Q: What does DFT-HSE06 give for WMoSe3Te [P3m1]?
A: The computed electronic band gap is 1.12 eV.

Task: estimate the DFT-r2SCAN result for W [Im-3m].
Answer: average volume per atom 15.7 A^3/atom
In the lab, it shows a volume of 15.85 Å³/atom (298 K, diffraction).

Task: estimate the DFT-PBE result for KH2PO3S [Cm] ((100)-plane biaxial strain: +3%).
Answer: elastic strain energy 2.337 meV per atom and mean in-plane normal stress in the tension-positive convention 0.765 GPa

Q: What does SevenNet-l3i5+D3(BJ) (machine-learned potential) give for SbSc3O6 [R3]?
A: The single-crystal elastic constant C44 is 60.45 GPa, the ν_VRH is 0.305, the vL (polycrystal) is 6.413 km s⁻¹, the S-wave velocity of the polycrystalline material is 3.395 km s⁻¹ and the Debye temperature ΘD from the average sound velocity is 487.4 K.

Task: estimate the PET-OMat-S (machine-learned potential) result for cotunnite (PbCl2) [Pnma] (+1.2% biaxial strain in the (010) plane).
Answer: average volume per atom 28.6 A^3/atom
Measurements on unstrained PbCl2 (Pnma) find a volume of 25.91 Å³/atom (diffraction).

Task: estimate the PET-OMat-S (machine-learned potential) result for Al3Ge2 [P4/mbm] (remark: doubtful: the cell is unstable against strain in DFT).
Answer: single-crystal elastic constant C11 69.62 GPa, single-crystal elastic constant C12 78.02 GPa, single-crystal elastic constant C13 59.04 GPa, single-crystal elastic constant C33 86.34 GPa and single-crystal elastic constant C44 16.20 GPa

Q: What does DFT-PBE give for Cu2SnMoTe6 [R3]?
A: The density of states N(E) averaged over approximately EF ± 0.2 eV is 0.565 states/eV per atom.

Task: estimate the DFT-PBE result for a free-standing 2D crystal of AsSbSeTe2 (both in-plane lattice constants changed by +6%).
Answer: frequency of the lowest Γ-point optical mode (negative values denote imaginary frequencies) -33.09 cm-1

Task: estimate the PBE+D3(BJ) result for Pt4S3Se2Te3 [P3m1].
Answer: density of states N(E) averaged over approximately EF ± 0.4 eV 0.560 states/eV per atom

Task: estimate the DFT-PBEsol result for BaSc2ZrO6 [P21/c].
Answer: average volume per atom 15.1 A^3/atom

Q: What does HSE06@PBE give for silver bismuth disulfide [R-3m]?
A: The computed electronic band gap is 1.07 eV.
Measurements on AgBiS2 (alloy, Fm-3m) find a band gap of 0.79 eV (photothermal deflection spectroscopy).

Task: estimate the DFT-PBEsol result for TiCoNiAl [P4mm].
Answer: formation energy -0.54 eV per atom